MACE-MPA-0 (machine-learned potential) predicts that WZrRb2Cl6 (P-3m1, trigonal) (remark: doubtful: it relaxed to a cell whose proportions differ from the given one's by over 8%) has a formation enthalpy of -1.34 eV atom⁻¹. vdW-DF-cx predicts that CaZrO3 (I4/mcm) (remark: doubtful: it includes the strain energy of another functional's geometry) has a formation enthalpy of -3.49 eV atom⁻¹. In the lab, CaZrO3 (Pnma) shows a formation enthalpy of -1765.2 kJ/mol, or -3.6591 eV/atom (298 K). DFT-PBE gives Al2AsSb (P3m1) (-3% biaxial strain in the (0001) plane) a calculated bandgap of 0.47 eV. DFT-PBE predicts that Ga3Ni9C (P4/mmm, tetragonal) ((001) plane strained biaxially by +0.75%) has a total energy per atom referenced to zero strain of 0.664 meV atom⁻¹ and an average in-plane normal stress (+ tensile, − compressive) of 1.416 GPa. revPBE+D3(BJ) gives indium monotelluride (InTe) (P63/mmc, hexagonal) a calculated bandgap of 0.28 eV. Measurements on InTe (P63/mmc) find a band gap of 2.1 eV (film, 1 layer, scanning tunnelling spectroscopy). DFT-PBEsol gives MoTiC2 (P4/mmm, tetragonal) (remark: without LO-TO splitting) a highest-frequency Γ mode without LO–TO splitting of 635 cm⁻¹. DFT-PBEsol gives Li2TaNbO6 (Pmm2) a calculated minimum direct band gap of 1.963 eV. DFT-PBE gives InZnScO4 (R3m, rhombohedral) a unit cell dimension a of 3.437 Å, a cell parameter along the c axis of 26.86 Å, a calculated density of 5.241 g cm⁻³, an average nearest-neighbor distance ⟨dNN⟩ of 2.055 Å, a minimum distance from O to its nearest neighbors of 1.985 Å and a maximum first-shell bond length around oxygen of 2.260 Å. MACE-MPA-0+D3(BJ) (machine-learned potential) predicts that Hf3Si3N8 (Pm, monoclinic) has a formation enthalpy of -1.29 eV atom⁻¹. DFT-PBE gives a freestanding sheet of ZrSeTe (strained +1.5% along both in-plane axes) (remark: doubtful) a work function of 4.86 eV. DFT-PBE predicts that MoP (P63/mmc) (+1.5% uniaxial strain along [1-100]) (remark: doubtful) has a DOS at the Fermi level of 0.481 states/eV per atom. DFT (LDA) gives B1 scandium nitride a near-Fermi-level density of states (DOS, window half-width ≈ 0.2 eV) of 0.035 states/eV per atom, an isotropic shear modulus μ (Hill approximation) of 172.2 GPa, a VRH-averaged elastic modulus E of 409.9 GPa, a C11 of 445.8 GPa, a C12 of 108.0 GPa and a C44 of 174.4 GPa. DFT-PBEsol predicts that Ni2PtFe (Pmmm, orthorhombic) ((001) plane strained biaxially by +2.4%) has a magnetic moment of 1.09 μB/atom. SCAN predicts that a freestanding sheet of hafnium nitride iodide (HfNI) has an ionization energy of 5.26 eV. DFT (LDA) gives a freestanding sheet of WSSe (remark: doubtful) an ionization energy of 6.02 eV. WC predicts that ZnMg2Li (Fm-3m, cubic) has a V/N of 17.8 Å3/atom.